First-principles data

Q: What does r²SCAN+rVV10 give for Cd3Te2Se (Imm2)?
A: The mass density is 5.73 g/cm3, the formation energy with respect to competing phases is 8 meV per atom and the cohesive energy is 2.53 eV/atom.

Q: What does DD-RSH-CAM with spin-orbit coupling give for inverse spinel dizinc stannate (Imma, #74)?
A: The theoretical DD-RSH-CAM minimum direct gap minus fundamental gap is 0.00 eV.

Q: What does r²SCAN give for Os2Zr4N (Fd-3m, #227)?
A: The ⟨ε2^inter⟩ (λ = 800–2500 nm) is 41.4, the average C_abs/V of a small sphere in water (λ = 700–1350 nm) is 3.7 μm² per μm³ and the average C_abs/V of a small sphere in water (λ = 400–700 nm) is 12.2 μm² per μm³.

Task: estimate the HSE result for BiCuP2Se6 (P-31c).
Answer: theoretical band gap Eg 1.69 eV
When it is measured, the band gap is 1.2 eV (powder, 295 K, diffuse reflectance).

Q: What does HSE give for Cu3La3Sb4 (I-43d, #220)?
A: The magnetic moment is 0.00 μB per atom.

Task: estimate the r²SCAN+rVV10 result for Mg2InSbN4 (Pmn21).
Answer: formation energy -0.49 eV/atom

Task: estimate the HSE result for FeSi-type ruthenium monosilicide (P213, #198).
Answer: HSE06 lattice thermal conductivity in the a direction at 300 K from the phonon BTE 19.63 W/(m·K), BTE-calculated LTC along the b axis at 300 K using HSE06 19.63 W/(m·K), component of the lattice thermal conductivity tensor along c at 300 K (DFT-HSE06, BTE) 19.63 W/(m·K), κ-weighted median phonon MFP (HSE06, BTE, 300 K) 73.0 nm, mean lattice contribution to the thermal conductivity at 300 K with all elements monoisotopic (Boltzmann equation, HSE06) 20.71 W/(m·K) and Γ_4ph/Γ_total of heat-carrying phonons (HSE06, 300 K) 2.49 %

Q: What does HSE give for SrSeO4 (I41/a)?
A: The theoretical band gap Eg is 5.87 eV.

Task: estimate the the bands' velocities (r²SCAN, with PBEsol's spin-orbit correction) result for HgPd3Hf2 (P4mm, #99).
Answer: ħω_p (r²SCAN) 3.51 eV

Task: estimate the r²SCAN result for Ti3Ge2 (P4/mbm, #127).
Answer: mass density 6.00 g/cm3, formation energy with respect to competing phases 45 meV per atom, cohesive energy 5.06 eV/atom and DOS(EF) 0.66 per eV per atom

Task: estimate the r²SCAN+rVV10 result for ordered CdSe0.2S0.8 (I-4, #82).
Answer: volume 25.7 A^3/atom

Task: estimate the Boltzmann equation in r²SCAN+rVV10, with Cl's mass set to 1 result for Ni2Gd2Cl (P-6m2, #187) (temperature: 300, mass of: Cl, mass: 1.0).
Answer: r²SCAN BTE mode-averaged phonon linewidth normalized by frequency at 300 K with mass substitution on one element 2.85 %, wave-like tunneling fraction of the lattice thermal conductivity at 300 K from the Boltzmann transport equation in r2SCAN with the mass of one element altered 2.29 %, four-phonon contribution to the total scattering rate of heat-carrying phonons at 300 K with one element's mass modified (BTE, r2SCAN) 7.4 % and phonon MFP at 50% κL accumulation at 300 K from the r2SCAN BTE with the atomic mass of one element modified 13.7 nm